| formula | symmetry | case | theory | remark | result | experiment |
|---|---|---|---|---|---|---|
| Y₄Se₃SCl₄ | Fmm2, No. 42 | [100]–[001] shear strain: +1.5% | HSE06+D3(BJ) | - | computed minimum direct band gap 3.338 eV; elastic strain energy 0.149 meV atom⁻¹; σ_shear 0.119 GPa | - |
| ZrTi2Cu | P4/mmm | - | DFT (PBEsol) | - | θD from elastic constants 355.0 K | - |
| CaAl₂Te₂Se₂ | Pnc2, No. 30 | - | DFT-LDA | - | hole effective mass (harmonic mean over directions) 0.613 m0 | - |
| Li₂AcBS₄ | I4̄2m, No. 121 | - | PET-OMat-S+D3(BJ) (machine-learned potential) | - | heat of formation -1.47 eV/atom | - |
| zinc-blende GaSb | F-43m | - | PET-OMAD-S (machine-learned potential) | - | heat of formation -0.13 eV/atom | formation enthalpy = -41.9 kJ/mol |
| Na2PbI4 | Cmmm | -2.4% biaxial strain in the (001) plane | DD-RSH-CAM | - | computed minimum direct band gap 4.483 eV | - |
| Nb2MoAl | Ama2 | - | r2SCAN+SOC | - | heat of formation -0.24 eV/atom | - |
| AlSiS | R3̄m, No. 166 | biaxial ε∥ = +0.75%, (0001) plane | r2SCAN+D3(BJ) | - | (0001) out-of-plane strain -0.492 % | - |
| CdHg2ZnS4 | Cm | -1% uniaxial strain along [100] | DFT (PBEsol) | - | lowest zone-centre optic mode frequency (negative when imaginary) 22.77 cm^-1 | - |
| rhombohedral KNbO3 | R3m | -2% biaxial strain in the (11-20) plane | PET-OMat-S (machine-learned potential) | - | elastic strain energy 7.201 meV atom⁻¹; mean in-plane stress σ∥ (positive = tensile) -4.123 GPa | - |
| NiCu2Zn3 | P4/mmm | - | r2SCAN meta-GGA | doubtful | Drude plasma energy ħω_p averaged over directions 7.630 eV; intraband plasma frequency ωp (E ∥ ab) 7.105 eV | - |
| ZnY₂O₄ | Fd3̄m, No. 227 | - | DFT (PBEsol) | without LO-TO splitting | highest Γ-point phonon frequency 547 cm^-1 | - |
| dipotassium tungstate | Fd3̄m, No. 227 | - | PET-MAD-S 1.6 (machine-learned potential) | - | mean atomic volume 17.5 Å³ per atom | K2WO4 (C2/m): volume = 18.36 Å³/atom (diffraction) |
| SrYGa₄ | F4̄3m, No. 216 | - | DFT (PBEsol) | - | mean atomic volume 20.3 Å³ per atom | - |
| Na3H2F | P-3m1 | - | r2SCAN meta-GGA | - | mean atomic volume 13.1 Å³ per atom | - |
| InAlBP₃ | Pmn2₁, No. 31 | - | HSE06 hybrid DFT | doubtful: it includes the strain energy of another functional's geometry | heat of formation -0.29 eV/atom | - |
| Li₃YSc₂S₃Te₃ | P31m, No. 157 | biaxial ε∥ = -1.6%, (101̄0) plane | DFT (PBEsol) | - | elastic strain energy 3.180 meV atom⁻¹; mean in-plane stress σ∥ (positive = tensile) -1.333 GPa | - |
| ZrTiVN₃ | P312, No. 149 | - | r2SCAN meta-GGA | - | heat of formation -1.48 eV/atom | - |
| WNi₃ | Pm3̄n, No. 223 | - | PET-OMAD-S (machine-learned potential) | - | lowest zone-centre optic mode frequency (negative when imaginary) 88.73 cm^-1 | - |
| aluminium niobate | I4₁md, No. 109 | [001]–[100] shear strain: +0.75% | HSE06 hybrid DFT | - | computed band-gap energy 3.76 eV | - |
| barium yttrium tantalate | C2/m, No. 12 | - | r2SCAN meta-GGA | doubtful | hole effective mass (harmonic mean over directions) 1.964 m0 | - |
| CuHf2Sb3 | P-4m2 | - | rSCAN | - | near-Fermi-level density of states (DOS, window half-width ≈ 0.2 eV) 0.484 states/eV per atom | - |
| LiNbO3-type magnesium metatitanate | R3c, No. 161 | - | N12 | - | εs 23.0 | MgTiO3 (R-3): static permittivity = 16 (ceramic, at 1 MHz) |
| tantalum diboride | Pmmn, No. 59 | - | DFT (PBEsol) | - | near-Fermi-level density of states (DOS, window half-width ≈ 0.2 eV) 0.493 states/eV per atom; Hill shear modulus 156.6 GPa; Young's modulus E in the Hill approximation 391.5 GPa; ν (Hill average) 0.250; longitudinal acoustic velocity (polycrystalline average) 6.572 km/s; S-wave velocity of the polycrystalline material 3.796 km/s | TaB2 (P6/mmm): shear modulus = 228 GPa (powder), Young's modulus = 550 GPa |